According to DFT (LDA), Zr6CN3 (R3) (+1.5% uniaxial strain along [0001]) has a density of states within about 0.2 eV of the Fermi level of 0.629 states/eV per atom.
At the DFT-PBEsol level, LiMgIn2 (F-43m) (pressure: 6 GPa) shows a lattice constant a of 6.773 Å, a density of 5.577 g/cm³, a mean distance to the nearest neighbour of 2.933 Å, a shortest distance from Mg to its first shell of neighbours of 2.933 Å, a longest distance from Mg to its first shell of neighbours of 2.933 Å and a change in volume of -11.37 %.
At the DFT-PBE level, Ba2CuWO6 (P4/mmm) (P4/mmm order with 67% unlike pairs) (remark: doubtful) shows a density of states within about 0.4 eV of the Fermi level of 0.233 states/eV per atom.
At the mBJ level, NaBiO2 (C2/c) shows a calculated band gap of 2.01 eV.
According to revPBE, B2 RuGa has an energy of formation of -0.26 eV per atom. When it is measured, the formation enthalpy is -70.8 kJ/mol, or -0.367 eV per atom (give or take 0.024, by direct synthesis calorimetry).
At the PET-MAD-S 1.6 (machine-learned potential) level, Sc2Ru3Cu3C2 (P4mm) shows an energy of formation of -0.11 eV per atom.
At the DFT-PBEsol level, Hf2WTi2N5 (Imm2) shows a calculated band gap of 0.00 eV.
According to DFT-PBE, WReO6 (P4/mmm) (-1.5% (110) biaxial strain) has a volume of 13.6 Å³ per atom.
According to DFT-PBEsol, Co5Ni (P2/m) (+0.75% (001) biaxial strain) has a longest distance from Co to its first shell of neighbours of 2.475 Å and a strain normal to the (001) plane of -0.406 %.
According to GLLB-SC, h-BN (P63/mmc) (+1% uniaxial strain along [0001]) has a mean electron mass of 0.69 electron masses.
According to MACE-MPA-0 (machine-learned potential), Co2Pd3Si10 (I4/mmm) (remark: without LO-TO splitting) has a top optical phonon of 353 cm⁻¹.
At the DFT-PBE level, PtCoNi2B2 (Fmm2) shows a density of states within about 0.2 eV of the Fermi level of 0.633 states/eV per atom, a spin polarisation near the Fermi level of -9.86 % and a largest spin moment on one atom of 0.948 μB.